First-principles data

compound  symmetry  system  method  theoretical lowest direct band-gap energy E_dir [eV]  expt.
ordered In₀.₅Al₀.₅P  P-4m2  +0.5% uniaxial strain parallel to [110]  DFT-HSE06  2.324  In0.5Al0.5P (alloy, F-43m): smallest direct gap = 2.69 eV (film, 5 K)
ZrSiO₄  P6₃mc  ε_biax = +2% in the (0001) plane  DFT-PBEsol  5.297  -
BiSb₃Se₄Te₂  Pm  ε_biax = +3% in the (001) plane  DFT-PBEsol  0.155  -
Pb4S2SeTe  Pmm2  -  DFT-PBEsol  0.434  -
ordered MgGe₀.₅Si₀.₅O₃  R3  ε_biax = -1.2% in the (0001) plane  DFT (LDA)  4.978  -
LiCuO  C2/c  at 2.5 GPa  DFT-r2SCAN  0.474  -
InSi₂NbO₈  I-4m2  keeping the InSi₂VO₈ lattice  vdW-DF-C09  3.321  -
TlBiI₄  Cmmm  -  GW (G0W0@PBE)  1.710  -
ordered Cd₀.₅Zn₀.₅Cl₂  C2/m  ε_biax = -1.2% in the (100) plane  HSE06@PBE  5.215  -
CdSn₂O₃  C2/m  -  HSEsol  2.426  -
WO₃  Pm-3m  -1.5% uniaxial strain parallel to [111]  PBE0@PBE  3.717  unstrained WO3 (P21/c): smallest direct gap = 3.5 eV (direct optical gap, photoelectrochemical)
SnSe  -  sheet  HSE06@PBE  1.114  -